| Formula | Space group | Case | observed | Method | Remark | Result |
|---|---|---|---|---|---|---|
| Ga5NP3As (100) | Imm2 | 3.8 Å slab | - | r²SCAN0 | - | E_vac − E_VBM 5.98 eV |
| elemental bismuth-I (11-20) | - | 11.5 Å slab | Bi (phase not stated): mean surface energy = 0.501 J/m² (509 to 518 K) | optB88-vdW | doubtful: it includes the strain energy of another functional's geometry | specific surface energy 0.53 J m⁻² |
| VW2NbS8 | Pmm2 | - | - | PBE+D3(BJ) | - | cell parameter a 3.188 Å; cell length b 11.93 Å; unit-cell edge length c 5.521 Å |
| GeHfSn2Si2N8 | Pm | - | - | PBE | - | mean atomic volume 14.3 Å³/atom |
| CuInSSe | Pmm2 | neutral copper vacancy (V_Cu), 32-atom cell, chemical potentials of the pure elements | - | PBE+D3 | doubtful: it includes the strain energy of another functional's geometry | formation enthalpy 0.26 eV |
| ordered GaSe0.5S0.5 | P-3m1 | freestanding sheet, 4 layers thick | - | HSE06@PBE | - | electron affinity χ 3.78 eV |
| copper chromium disulfide | R3m | neutral copper-on-chromium antisite (Cu_Cr), periodic cell with 28 atoms | - | LDA | doubtful: the moment doesn't fit the electron count, so bands are partly filled on this k-mesh | net spin magnetisation per cell 16.14 μ_B; maximum site-projected spin moment 2.720 μ_B |
| FeNiB2 (010) | Pmn2_1 | 15.3 Å slab | - | PBEsol | doubtful | density of states N(E) averaged over approximately E_F ± 0.2 eV 0.539 states/eV per atom |
| ordered Sn0.5Si1.5GeC | P3m1 | antimony replacing tin (Sb_Sn), 1 in every 4 substituted | - | r²SCAN | - | density of states N(E) averaged over approximately E_F ± 0.4 eV 0.141 states/eV per atom |
| Ti3SnO8 | C222 | - | - | MACE-MPA-0 (machine-learned potential) | - | formation energy from the elements -2.82 eV atom⁻¹ |
| beta-trigermanium tetranitride (0001) | - | 6.2 Å slab | - | PBEsol | - | electron affinity χ 5.27 eV |
| LiAlPI (11-20) | R3m | 6.3 Å slab | - | r²SCAN | doubtful: it includes the strain energy of another functional's geometry | specific surface energy -0.30 J m⁻² |
| ordered HfPtSe1.5S2.5 | - | freestanding sheet | - | PBEsol | - | E_vac − E_VBM 5.68 eV |
| chalcopyrite CGSe | - | germanium replacing gallium (Ge_Ga), 1 in every 8 substituted | - | PBE | - | cell parameter a 5.704 Å; unit-cell edge length c 11.34 Å; average nearest-neighbor distance at the 4-coordinate dopant site 2.579 Å; ΔV/V (per-atom volumes) 0.965 % |
| VSiC2 (11-20) | P3m1 | 7.8 Å slab | - | PET-MAD-S 1.6 (machine-learned potential) | - | specific surface energy 2.42 J m⁻² |
| alpha-stannous selenide | - | freestanding sheet, 3 layers thick | SnSe (orthorhombic (GeS-type, Pnma)): ionisation energy = 4.92 eV ((100) face, XPS secondary cut-off) | r²SCAN | - | E_vac − E_VBM 4.64 eV |
| BeSnAs2 (11-20) | R3m | 4.0 Å slab | - | PBE | - | specific surface energy 0.48 J m⁻² |
| Hf2Zr2N3 | R3m | neutral nitrogen vacancy (V_N) (next to 6 Zr), periodic cell with 28 atoms | - | rSCAN | - | density of states N(E) averaged over approximately E_F ± 0.4 eV 0.453 states/eV per atom |
| GeSSe | C2 | gallium replacing germanium (Ga_Ge), 1 in every 12 substituted | - | PBE+D3(BJ) | doubtful: the moment doesn't fit the electron count, so bands are partly filled on this k-mesh | net spin magnetisation per cell 0.665 μ_B; maximum site-projected spin moment 0.085 μ_B |
| ThCr2Si2-type BaRh2As2 (101) | - | 3.8 Å slab | - | LDA | - | specific surface energy 1.30 J m⁻² |
| GeSb2SeTe3 | R3m | freestanding sheet, 2 layers thick | - | rev-vdW-DF2 | doubtful | workfunction 5.24 eV |
| ordered ScGa0.5Al0.5O3 | R3 | neutral aluminum-on-gallium antisite (Al_Ga), 40-atom cell, chemical potentials of the pure elements | - | PBEsol | - | formation enthalpy -2.84 eV |
| γ-InSe | R3m | sheet, 3 layers | InSe (layered, R3m): electron affinity = 4.45 eV (few layers) | PBE0@PBE | - | electron affinity χ 4.22 eV |
| GaVC2 | P6_3mc | - | - | PBEsol | doubtful | formation energy from the elements 0.46 eV atom⁻¹ |
| TaNb2P3 | C2 | - | - | SCAN | - | theoretical E_LUMO − E_HOMO 0.000 eV |
| ordered Hf0.75Ti0.25O2 | I-42m | - | - | PBE | - | mean atomic volume 11.1 Å³/atom |
| AlB2-type zirconium boride (11-20) | P6/mmm | 7.9 Å slab | - | r²SCAN+rVV10 | - | density of states N(E) averaged over approximately E_F ± 0.2 eV 0.396 states/eV per atom |
| PdPtTe4O10 | P-1 | freestanding sheet, 2 layers thick | - | rVV10 | - | mean nearest-neighbour distance 1.947 Å; height difference Δz between the highest and lowest atoms 11.00 Å; average spacing between adjacent layers 5.074 Å |
| ordered PtS0.25Se1.5Te0.25 | P3m1 | bismuth replacing selenium (Bi_Se) (site 3 of 6), 1 in every 24 substituted | - | r²SCAN | doubtful: it includes the strain energy of another functional's geometry | substitution energy E_sub 0.22 eV |
| ordered MoSe0.5Te1.5 | P2_1/m | neutral selenium vacancy (V_Se), 24-atom cell, chemical potentials of the pure elements | - | PET-OMat-S (machine-learned potential) | doubtful: it includes the strain energy of another functional's geometry | formation enthalpy 2.80 eV |
| molybdenum(IV) selenide | P2_1/m | freestanding sheet, layer number N = 1 | - | MACE-MPA-0+D3(BJ) (machine-learned potential) | - | cleavage energy E_cl 0.49 J m⁻² |
| α-elemental tin | Fd-3m | - | Debye temperature = 210 K (gray); Sn (I41/amd): transverse speed of sound = 1670 m/s (298 K, rolled); Sn (phase not stated): longitudinal speed of sound = 3.32 km/s (plate (bulk) velocity) | GFN1-xTB (tight binding) | - | polycrystalline longitudinal sound velocity 3.791 km/s; transverse acoustic velocity v_T in polycrystalline form 1.753 km/s; Debye characteristic temperature from elastic data 180.7 K |